DFT-r2SCAN run on trigonal Co2PdSi2 (P3m1, no. 156), lattice parameters set to Co2NiSi2 values finished: magnetization M = 0.28 μ_B/atom
rVV10 run on monoclinic C6H5NO3 (P21/m, no. 11), pressurized to 1 GPa finished: average volume per atom = 9.1 A^3/atom [measured: C6H5NO3 (P21/m) at ambient pressure: volume = 9.91 Å³/atom (125 K, diffraction)]
DFT-PBEsol run on monoclinic YSc2InN4 (Cm, no. 8) finished: static ε_r = 52.5
DFT (LDA) run on AuAl (P213) finished: computed energy band gap = 0.00 eV [measured: AuAl (phase not stated): band gap = 0 eV (metallic, no gap)]
DFT-HSE06 run on orthorhombic CsMg3ZnPAs2 (Pmm2, no. 25) finished: photon energy at which the absorption coefficient reaches 10 μm⁻¹ = 2.922 eV, optical reflectivity at a wavelength of 589 nm = 25.52 %, n(589 nm) = 3.037, imaginary refractive index (589 nm) = 0.116, n(193 nm) = 1.304, imaginary refractive index (193 nm) = 2.214
DFT-r2SCAN run on tetragonal Fe4CoNi15 (P4/mmm, no. 123), pressurized to 6 GPa finished: electronic density of states near the Fermi level (within about 0.4 eV) = 0.709 states/eV per atom, spin polarisation in the vicinity of the Fermi level = -60.08 %, largest atomic spin magnetic moment = 3.175 μ_B
DFT-HSE06 run on tetragonal Ge3SnSe2Te2 (P4mm, no. 99), -0.8% axial strain in the [110] direction finished: computed energy band gap = 0.52 eV
rVV10 run on triclinic C4H5BrN2O (P-1, no. 2) finished: computed energy band gap = 3.64 eV
DFT-PBEsol run on hexagonal SnZnSSe (P63mc, no. 186) finished: directional harmonic mean hole mass ⟨1/m_h*⟩⁻¹ = 0.502 m_e
r2SCAN+rVV10 run on orthorhombic CsRbMgI4 (Cmcm, no. 63) finished: directional harmonic mean hole mass ⟨1/m_h*⟩⁻¹ = 1.172 m_e
HISS run on rhombohedral CuNi2IO6 (R3, no. 146) finished: magnetization M = 0.40 μ_B/atom
DFT (LDA) run on Bi2O2ClBr, sheet finished: VBM depth below vacuum = 7.34 eV
DFT-PBEsol run on triclinic GaB4As3PSb (P1, no. 1), pressurized to 12 GPa (remark: doubtful) finished: conduction-band effective mass = 0.29 m_e
DFT-PBEsol run on rhombohedral ZnAlSbSe (R3m, no. 160) finished: Voigt–Reuss–Hill shear modulus = 27.53 GPa, Young's modulus (Voigt–Reuss–Hill average) = 70.76 GPa, single-crystal elastic constant C11 = 94.40 GPa, single-crystal elastic constant C12 = 35.03 GPa, single-crystal elastic constant C13 = 31.75 GPa, single-crystal elastic constant C33 = 108.2 GPa
DFT-r2SCAN run on triclinic MgP4O8 (P-1, no. 2) (remark: doubtful) finished: conduction-band effective mass = 7.50 m_e
DFT-PBEsol run on tetragonal Cu2ZnGaTe4 (I-4, no. 82), +1% axial strain in the [100] direction finished: electronic density of states near the Fermi level (within about 0.2 eV) = 0.420 states/eV per atom, strain energy = 0.514 meV atom⁻¹, uniaxial stress (tension positive) = 0.593 GPa
DFT (LDA) run on tetragonal CsHBr2 (I4/mcm, no. 140) finished: enthalpy of formation = -1.35 eV/atom
r2SCAN+rVV10 run on Ge3Cl2Br4 (P-3m1), +3.6% biaxial strain in the (0001) plane, other dimensions held finished: directional harmonic mean hole mass ⟨1/m_h*⟩⁻¹ = 1.524 m_e, strain energy = 12.32 meV atom⁻¹, average in-plane stress (σ_xx + σ_yy)/2 (tensile > 0) = 1.946 GPa
DFT-r2SCAN run on SrAuGa6 (P4/mmm) finished: electronic density of states near the Fermi level (within about 0.2 eV) = 0.262 states/eV per atom
RS-DDH run on wolframite-type MgWO4 (P2/c), -1.5% uniaxial strain along [010] finished: computed minimum direct band gap = 5.631 eV [measured: unstrained MgWO4 (wolframite, P2/c): band gap = 4.06 eV (direct, optical absorption)]
DFT-r2SCAN run on rhombohedral SrLu2HfO6 (R-3, no. 148), lattice parameters set to SrLa2HfO6 values finished: directional harmonic mean hole mass ⟨1/m_h*⟩⁻¹ = 1.493 m_e, Voigt–Reuss–Hill shear modulus = 57.96 GPa, Young's modulus (Voigt–Reuss–Hill average) = 141.9 GPa, single-crystal elastic constant C11 = 199.9 GPa, single-crystal elastic constant C12 = 59.65 GPa
r2SCAN+D3(BJ) run on triclinic C4H5N3O5 (P-1, no. 2), pressurized to 2 GPa finished: lattice parameter a = 6.103 angstrom, b lattice parameter = 6.694 angstrom, unit-cell edge length c = 7.686 angstrom, mass density = 1.999 g/cc, mean nearest-neighbor separation = 1.138 angstrom, min. H–1NN distance = 0.973 angstrom [measured: C4H5N3O5 (P-1): a = 6.302, b = 6.923, c = 8.233 Å (single crystal, 170 K, single-crystal X-ray diffraction, on the paper's own axes)]
r2SCAN+rVV10 run on CrP2Se6 (R3) (remark: doubtful: the average over energy may be far from the value at the Fermi level itself, and can even change the other way) finished: spin polarisation in the vicinity of the Fermi level = 87.87 %
MEAM (force field) run on trigonal Ni7Cu2 (P-31m, no. 162) finished: Voigt–Reuss–Hill shear modulus = 82.58 GPa, Young's modulus (Voigt–Reuss–Hill average) = 214.5 GPa, single-crystal elastic constant C11 = 313.6 GPa, single-crystal elastic constant C12 = 122.5 GPa, single-crystal elastic constant C13 = 97.16 GPa, single-crystal elastic constant C33 = 337.5 GPa
EAM (force field) run on hexagonal MoNi7 (P-6m2, no. 187) finished: single-crystal elastic constant C44 = 42.07 GPa, polycrystalline Poisson's ratio ν (Hill average) = 0.368, longitudinal sound speed in the polycrystalline material = 4.791 km s⁻¹, isotropic aggregate V_S = 2.188 km s⁻¹, θ_D from the mean sound velocity = 325.1 K
DFT-r2SCAN run on CrVO4-type InVO4 finished: average volume per atom = 13.6 A^3/atom [measured: volume = 13.53 Å³/atom (diffraction)]
r2SCAN-L run on orthorhombic Cu2PbSe2Te (Imm2, no. 44) finished: electronic density of states near the Fermi level (within about 0.2 eV) = 0.650 states/eV per atom
MACE-MPA-0 (machine-learned potential) run on monoclinic W5Te8 (C2/m, no. 12) finished: wavenumber of the lowest-lying optical phonon at the Brillouin zone centre (negative if imaginary) = -29.93 cm^-1
PET-MAD-S 1.6 (machine-learned potential) run on Ba2TlSbO6 (P4/mmm), P4/mmm order with 67% unlike pairs finished: relative energy vs. Fm-3m ordering = 13.01 meV atom⁻¹
rSCAN run on ZrRuAs (P-62m) (remark: doubtful: it includes the strain energy of another functional's geometry) finished: enthalpy of formation = -0.96 eV/atom
DFT (LDA) run on Bi2SbGaS6 (R3m), at 3 GPa finished: average volume per atom = 21.1 A^3/atom
DFT-r2SCAN run on cubic PuTl3 (Pm-3m, no. 221), +4.5% equibiaxial strain in (111), other strain components zero finished: magnetization M = 0.00 μ_B/atom